Simulation summary

compound  space group  system  functional  remark  result  measured
PdNi2  C2/c  +1.6% biaxial strain in the (010) plane  EAM (force field)  -  atomic volume 12.7 Å3/atom  -
Ir3Ga  Pm-3m  -  MS2  doubtful: it includes the strain energy of another functional's geometry  formation enthalpy -0.03 eV per atom  -
MnCoNi6  P4/mmm  -  PBE  -  D(E) averaged from about 0.2 eV below to about 0.2 eV above EF 1.100 states/eV per atom; DOS spin polarization near EF -63.56 %; max. atomic spin moment ms 3.179 μB  -
NbWS4  P-6m2  +1% uniaxial deformation along [11-20]  PBE+D3(BJ)  -  D(E) averaged from about 0.2 eV below to about 0.2 eV above EF 0.426 states/eV per atom; strain energy Es 1.116 meV/atom; uniaxial stress (tension positive) 1.968 GPa  -
CuSb2GaS5  P3m1  -  PBE+D3(BJ)  -  D(E) averaged from about 0.2 eV below to about 0.2 eV above EF 0.182 states/eV per atom  -
RbAlH4  I-4m2  -  vdW-DF2  doubtful: it includes the strain energy of another functional's geometry  formation enthalpy -0.46 eV per atom  -
PbGe2SnTe5  P3m1  -  SCAN  doubtful  D(E) averaged from about 0.2 eV below to about 0.2 eV above EF 0.454 states/eV per atom  -
InAs (indium(III) arsenide)  P4/mmm  -  PBE+D3  -  atomic volume 23.9 Å3/atom  InAs (F-43m): volume 27.79 Å³/atom (diffraction)